Crystal	Symmetry	Case	lab value	Theory	Mean atomic volume [Å^3/atom]
Al4NiCo3	R3	-1% uniaxial strain along [11-20]	-	MEAM (force field)	12.3
AlGa2ScO6	R3	R3 order with 46% unlike pairs	-	DFT (PBE)	10.1
W3NbS7Se	P3m1	+1% biaxial strain in the (0001) plane	-	PBE+D3(BJ)	18.3
In5NP2As2	R3m	-	-	GFN1-xTB (tight binding)	25.0
MgCu2-type Al2Sc	-	at 10 GPa	-	DFT (PBE)	16.5
Ti2ZrBa3O9	P4mm	-2% biaxial strain in the (001) plane	-	SCAN	13.3
Gd14Pb3P12	R3	-	-	PBE+U	24.3
Cd4Mg2S3Se3	P3m1	at 2 GPa	-	DFT (PBEsol)	24.8
MoNb2HfN4	Cm	-1.5% uniaxial strain along [001]	-	DFT (PBE)	10.7
TaNbO5	Pm	+2% uniaxial strain along [001]	-	optB88-vdW	14.2
Si2CGe	Cm	+2.4% uniaxial strain along [100]	-	GFN1-xTB (tight binding)	16.6
cubic perovskite cesium calcium chloride	-	+1.5% biaxial strain in the (110) plane	-	PET-MAD-S 1.6+D3(BJ) (machine-learned potential)	31.6
Ta2NbO6	P-3m1	+2.4% biaxial strain in the (0001) plane	-	r2SCAN meta-GGA	10.3
orthorhombic lead chloride	-	+1.5% biaxial strain in the (010) plane	unstrained PbCl2 (Pnma): volume 25.91 Å³/atom (diffraction)	DFT (PBEsol)	25.8
GaIn3Se4	Cm	-	-	PET-OMat-S+D3(BJ) (machine-learned potential)	28.1
rock-salt ZnS	Fm-3m	-	ZnS (4-layer polytype, P63mc): volume 19.81 Å³/atom (diffraction)	r2SCAN meta-GGA	16.2
niobium phosphide (NbP)	P-6m2	-	-	SCAN	15.9
CaBi2SnO6	R-3	-1.5% biaxial strain in the (0001) plane	-	DFT (PBE)	15.2
GaInSb2	Pmmn	at 2 GPa	-	PET-MAD-S 1.6 (machine-learned potential)	25.2
Cs2PbZnBr6	Pmm2	at 3 GPa	-	DFT-LDA	30.4
B2 rhodium aluminide	-	-	-	DFT (PBEsol)	13.1
Fe2Pt3Ni3	P4mm	+2% uniaxial strain along [001]	-	EAM (force field)	12.2
cesium tin(IV) iodide double perovskite	-	+2% uniaxial strain along [001]	unstrained Cs2SnI6 (Fm-3m): volume 43.67 Å³/atom (293 K, diffraction)	PET-OMAD-S+D3(BJ) (machine-learned potential)	39.4
CuCo	P3m1	+0.5% biaxial strain in the (0001) plane	-	PET-OMat-S (machine-learned potential)	11.4
tetragonal perovskite barium titanate	-	+2.4% uniaxial strain along [001]	unstrained BaTiO3 (P4mm): volume 12.85 Å³/atom (diffraction)	SevenNet-0+D3(BJ) (machine-learned potential)	13.3
Cd6PbS7	R3m	-	-	r2SCAN meta-GGA	26.7
tantalum pentoxide (Ta2O5)	Pmmn	at 6 GPa	Ta2O5 (Pmmm) at ambient pressure: volume 12.73 Å³/atom (diffraction)	DFT (PBE)	13.8
CrCsP2Se7	C2	+1% uniaxial strain along [100]	-	DFT (PBE)	31.9
cubic calcium titanate	Pm-3m	at 2.5 GPa	CaTiO3 (Pnma) at ambient pressure: volume 11.17 Å³/atom (298 K, diffraction)	rigid-ion Morse (force field)	11.2
Si3GeSn2	Imm2	+1.5% uniaxial strain along [010]	-	DFT (PBE)	26.0
RuW	P-6m2	-	-	SCAN	14.3
HfZrPb2O6	I4mm	-	-	DFT (PBEsol)	14.2